First-principles data

Calculations on melilite-type strontium magnesium disilicate with r2SCAN yield a compression modulus of 95 GPa. Experiment gives it a bulk modulus of 107 GPa (high-pressure synchrotron X-ray diffraction).
Calculations on Pt$_{2}$ZnIn [#139] with r²SCAN+rVV10 yield a ΔH$_{f}$ of -0.5 eV per atom.